DFT results

Experimentally, unstrained Ba2CaWO6 (I4/m) has a highest zone-centre phonon of 834 cm⁻¹ (powder, Raman). We ran r2SCAN on Ba2CaWO6 (C2/m) (-1% uniaxial strain along [001]) (remark: without LO-TO splitting) and found that its maximum zone-center phonon frequency (no LO-TO splitting) is 835 cm⁻¹.